Computed values

Cu2B2STe2Se (space group C2) by r2SCAN (remark: without LO-TO splitting) -> top zone-centre optical mode 591 cm⁻¹
Ba2CrVSO5 (space group I4mm) by SevenNet-0 (machine-learned potential) (remark: not the ground state; without LO-TO splitting) -> top zone-centre optical mode 590 cm⁻¹
Mo2TiSe6 (space group P3m1) by rVV10 (remark: without LO-TO splitting) -> top zone-centre optical mode 319 cm⁻¹
FeNiCo (space group Imm2) by MACE-MPA-0 (machine-learned potential) (remark: without LO-TO splitting) -> top zone-centre optical mode 222 cm⁻¹
MnCu2SiSe2Te2 (space group Fmm2) by r2SCAN (remark: without LO-TO splitting) -> top zone-centre optical mode 369 cm⁻¹
AgTi4 (space group I4/mmm) by SevenNet-l3i5 (machine-learned potential) (remark: without LO-TO splitting) -> top zone-centre optical mode 225 cm⁻¹
SrBaSi (space group F-43m) by AM05 (remark: without LO-TO splitting) -> top zone-centre optical mode 180 cm⁻¹
dicobalt silicide (space group Fm-3m) by LDA (remark: without LO-TO splitting) -> top zone-centre optical mode 446 cm⁻¹
cubic zirconium trialuminide, at 3 gigapascals by HISS (remark: without LO-TO splitting) -> top zone-centre optical mode 353 cm⁻¹
rock-salt barium oxide (space group Fm-3m), applied [001]–[110] shear of +1.5% by PBEsol (remark: without LO-TO splitting) -> top zone-centre optical mode 79 cm⁻¹ [experiment: unstrained BaO (Fm-3m): highest zone-centre phonon 146 cm⁻¹ (infrared TO mode)]
V2S5 (space group P21/m) by rVV10 (remark: without LO-TO splitting) -> top zone-centre optical mode 531 cm⁻¹
chromium tetraboride (space group Immm), -0.8% (001) biaxial strain by PET-OMAD-S (machine-learned potential) (remark: without LO-TO splitting) -> top zone-centre optical mode 939 cm⁻¹